{"formula": "Ta3SbO10", "sg": "Pm", "case": "uniaxial strain ∥ [100]: -1.6%", "xc": "PBEsol", "volume [Å³/atom]": 16.4}
{"formula": "orthorhombic PbCsBr3", "case": "under biaxial strain of -2.4% in the (001) plane", "xc": "PBE", "volume [Å³/atom]": 39.2, "measured": "unstrained PbCsBr3 (Pnma): volume 39.83 Å³/atom (diffraction)"}
{"formula": "monoclinic Na2CO3", "xc": "r²SCAN", "volume [Å³/atom]": 11.3, "measured": "volume 11.52 Å³/atom (diffraction)"}
{"formula": "cubic Ag2O", "sg": "Pn-3m", "xc": "r²SCAN", "volume [Å³/atom]": 17.9, "measured": "volume 17.50 Å³/atom (diffraction)"}
{"formula": "anatase TiO2", "case": "under biaxial strain of +3% in the (100) plane", "xc": "r²SCAN", "volume [Å³/atom]": 11.8, "measured": "unstrained TiO2 (I41/amd): volume 11.37 Å³/atom (298 K, diffraction)"}
{"formula": "GeSi3O8", "sg": "Pmmm", "case": "uniaxial strain ∥ [001]: -1%", "xc": "rigid-ion Morse (force field)", "volume [Å³/atom]": 8.6}
{"formula": "V6HoGe4Si2", "sg": "P6/mmm", "xc": "PBE", "volume [Å³/atom]": 15.2}
{"formula": "BaSrTi2O6", "sg": "Pm", "case": "at 1.5 GPa", "xc": "vdW-DF-C09", "volume [Å³/atom]": 12.2}
{"formula": "In4NAs3", "sg": "Amm2", "xc": "LDA", "volume [Å³/atom]": 23.9}
{"formula": "HgMgSe2", "sg": "P3m1", "xc": "PBE", "volume [Å³/atom]": 29.5}
{"formula": "GaSe", "sg": "C2/m", "xc": "r²SCAN+D4", "volume [Å³/atom]": 25.5, "measured": "GaSe (P63/mmc): volume 24.24 Å³/atom (diffraction)"}
{"formula": "SnAgNi2", "sg": "Fm-3m", "case": "under biaxial strain of +2.4% in the (111) plane", "xc": "r²SCAN", "volume [Å³/atom]": 14.8}
{"formula": "face-centered cubic Pb", "xc": "PBEsol", "volume [Å³/atom]": 29.9, "measured": "volume 30.33 Å³/atom (diffraction)"}
{"formula": "WS2", "sg": "P6_3/mmc", "xc": "LDA", "volume [Å³/atom]": 17.1, "measured": "volume 17.68 Å³/atom (diffraction)"}
{"formula": "Na2Au2TeSe", "sg": "P4mm", "case": "at 0.5 GPa", "xc": "r²SCAN", "volume [Å³/atom]": 23.0}
{"formula": "TaAg2SbO6", "sg": "R-3", "xc": "AM05", "volume [Å³/atom]": 12.1}